Benchmark for Cu3WO6 (Pa-3)

### Density
| source | value | notes |
|---|---|---|
| r2SCAN | 6.69 g/cm³ | calculated |
| r2SCAN+U | 6.64 g/cm³ | calculated |
| HSE06 | 6.6 g/cm³ | calculated |
| expt. | 6620 kg/m³, or 6.62 g/cm³ | - |

### Volume
| source | value | notes |
|---|---|---|
| r2SCAN+U | 11.76 Å³/atom | calculated |
| HSE06 | 11.84 Å³/atom | calculated |
| r2SCAN | 11.68 Å³/atom | calculated |
| expt. | 11.75 Å³/atom | diffraction |